Computed values

When zircon LuVO4 is calculated with AM05, the volume is 13 Å³/atom. In the lab, LuVO4 (I41/amd) shows a volume of 12.80 Å³/atom (298 K, diffraction).

When monoclinic Ba6SbB3S12 in P2_1/c is calculated with r2SCAN-L, the calculated least direct gap is 2.72 eV.

We ran r2SCAN+D4 on hexagonal Fe2P and found that its spin moment of Fe is 2.44 μB. When Fe2P (P-62m) is measured, the ordered moment is 0.92 μB (single crystal, for Fe, 77 K, polarized neutron diffraction at liquid-nitrogen temperature).

When orthorhombic YTe3 in Cmcm is calculated with PBE, the energy of formation is -0.9 eV/atom.

We ran HSE06 on trigonal CsTa3O6(SeO3)2 in P-3m1 and found that its volume is 16 Å³/atom. In the lab, CsTa3O6(SeO3)2 (P-3m1) shows a volume of 15.47 Å³/atom (293 K, diffraction).

We ran HSE06+D3 on YNi2B2C in I4/mmm and found that its energy of formation is -0.5 eV/atom.

When hexagonal Lu in P6_3/mmc is calculated with OFR2, the elastic constant C33 is 99.8 GPa, the elastic constant C44 is 33.0 GPa and the elastic constant C66 is 34.1 GPa. Experimentally, Lu (P63/mmc) has a C33 of 80.86 GPa (single crystal, ultrasonic), a C44 of 27.34 GPa (hcp, single crystal, 198 K) and a C66 of 27.1 GPa (hcp, single crystal, 300.1 K).

When cristobalite-like BPO4 is calculated with PBE0, the calculated band gap is 10.2 eV.

When YAB (YAl3(BO3)4) in R32 is calculated with rVV10, the lattice constant a is 9.374 Å and the lattice constant c is 7.310 Å. In the lab, it shows a = 9.286, c = 7.231 Å (huntite-type trigonal, single crystal, 296 K, hexagonal setting, single-crystal X-ray diffraction).

When orthorhombic GeS in Pnma is calculated with r²SCAN, the energy of formation is -0.3 eV/atom. Experimentally, it has a formation enthalpy of -69 kJ/mol (orthorhombic).

We ran vdW-DF2 on c-ZrO2 and found that its calculated band gap is 3.2 eV. In experiments on ZrO2 (Fm-3m), the band gap is 5.8 eV (cubic fluorite, indirect).

When spinel HgCr2S4 is calculated with r2SCAN+rVV10 (remark: the highest of several; with HSE06's ε∞), the LO phonon at Γ is 382 cm⁻¹.

When orthorhombic KNb3O8 in Cmcm is calculated with rVV10 (remark: without LO-TO splitting), the top optical phonon is 949 cm-1.

We ran HSE06 on Heusler Ni2MnSn and found that its energy of formation is -0.3 eV/atom. As measured, it has a formation enthalpy of -119 kJ/mol (give or take 0.03, by high-temperature direct reaction calorimetry).

We ran vdW-DF-cx on rock-salt SrTe in Fm-3m and found that its energy of formation is -1.8 eV/atom.

When AlB2-type ZrB2 is calculated with PET-MAD (a learned potential that was trained on r2SCAN), at its own relaxed structure and not DFT's, the volume is 10 Å³/atom. Experimentally, it has a volume of 10.18 Å³/atom (diffraction).

We ran BLYP on Cd2SiO4 in Fddd and found that its bulk modulus is 99 GPa. Experimentally, it has a bulk modulus of 119.2 GPa (single crystal, 298 K, single-crystal X-ray diffraction in a diamond-anvil cell to 9.51 GPa).

When hexagonal HoMnO3 in P6_3cm is calculated with r2SCAN+rVV10, the isotropic shear modulus is 79.1 GPa, the isotropic Young's modulus is 207 GPa, the isotropic Poisson's ratio is 0.307, the elastic constant C11 is 240 GPa, the elastic constant C12 is 124 GPa and the elastic constant C13 is 139 GPa.

When hexagonal Tl in P6_3/mmc is calculated with MS2, the bulk modulus is 38 GPa. Experimentally, Tl (P63/mmc) has a bulk modulus of 35.9 GPa (hcp).

We ran PBE+U on half-Heusler TiNiSb and found that its net moment is 0.0 μB/atom.

We ran revTPSS on C15 ZrMo2 in Fd-3m and found that its lattice constant a is 7.554 Å. Experiment gives it a = 7.6 Å (C15).

When chalcopyrite ZnSiP2 in I-42d is calculated with vdW-DF-cx, the calculated band gap is 1.2 eV. Experiment gives it a band gap of 2.14 eV (124 K, pseudodirect or indirect, weak, E perpendicular to c, possibly defect-related, absorption).

When orthorhombic Co2SiO4 in Pnma is calculated with PBEsol, the volume is 10 Å³/atom. Measurements on it find a volume of 10.62 Å³/atom (diffraction).

We ran MS2 on monoclinic MoF5 in C2/m and found that its volume is 17 Å³/atom. In experiments on MoF5 (C2/m), the volume is 14.65 Å³/atom (diffraction).

We ran B3LYP on cubic BaF2 in Fm-3m and found that its static permittivity is 8. In experiments on it, the static permittivity is 7.32 (292 K, 500 Hz to 100 GHz).

We ran QSGW on Cs2TeI6 in Fm-3m (on the r2SCAN+rVV10 structure) and found that its calculated least direct gap is 3.18 eV.

When Ni3S2 in R32 is calculated with RPBE, the energy of formation is -0.3 eV/atom. As measured, it has a formation enthalpy of -47.5 kcal/mol (298 K, H2-H2S equilibrium).

We ran AFQMC on monoclinic KClO3 (at the r2SCAN geometry) and found that its cohesive energy is 2.83 eV per atom.

When NaCl-type LaP is calculated with r2SCAN0, the lattice constant a is 6.071 Å. Experiment gives LaP (Fm-3m) a = 6.01 Å (rock-salt).

When cubic Ru3Sn7 in Im-3m is calculated with BLYP, the lattice constant a is 9.682 Å. In the lab, Ru3Sn7 (Im-3m) shows a = 9.351 Å (Ir3Sn7 type (D8f)).

When cubic NaBa4Sb3O12 in Im-3m is calculated with r2SCAN+D4, the volume is 14 Å³/atom. Experimentally, it has a volume of 14.18 Å³/atom (298 K, diffraction).

When orthorhombic SrBi2Nb2O9 is calculated with HSEsol, the energy of formation is -2.4 eV/atom.